Computed values

Calculations on disilicon dinitride oxide in Cmc21 with rVV10 yield a bulk modulus K of 119 GPa.

Calculations on dolomite calcium magnesium dicarbonate in R-3 with r2SCAN+rVV10, Reuss's bound, as under hydrostatic pressure yield a bulk modulus K of 98 GPa. In experiments on it, the bulk modulus is 94 GPa (dolomite).

Calculations on rocksalt europium monosulfide with B3LYP yield a bulk modulus K of 48 GPa. In experiments on it, the bulk modulus is 61 GPa (cubic).

Calculations on diberyllium carbide in Fm-3m with rev-vdW-DF2 yield a bulk modulus K of 204 GPa.

With BEEF-vdW, we obtain for hexagonal magnesium diboride a bulk modulus K of 150 GPa. As measured, MgB2 (P6/mmm) has a bulk modulus of 147.2 GPa.

With optB86b-vdW, we obtain for filled skutterudite LaRu4P12 a bulk modulus K of 167 GPa. As measured, it has a bulk modulus of 172 GPa (filled skutterudite).

Calculations on β-brass (CuZn) in Pm-3m with OFR2 yield a bulk modulus K of 141 GPa. As measured, CuZn (Pm-3m) has a bulk modulus of 116.2 GPa (298 K, adiabatic).

Calculations on caesium manganese bromide in P63/mmc with revTPSS yield a bulk modulus K of 11 GPa.

With revPBE, we obtain for lithium azide in C2/m a bulk modulus K of 29 GPa. As measured, it has a bulk modulus of 19.1 GPa (equation of state).

With AM05, we obtain for B2 nickel monoaluminide a bulk modulus K of 175 GPa. When NiAl (Pm-3m) is measured, the bulk modulus is 166 GPa.

With vdW-DF3-opt2, we obtain for YbAgGe in P-62m a bulk modulus K of 77 GPa.

Calculations on zincblende mercury(II) selenide with revPBE yield a bulk modulus K of 38 GPa. In experiments on it, the bulk modulus is 51.6 GPa (zinc blende, high-pressure elastic constant measurement).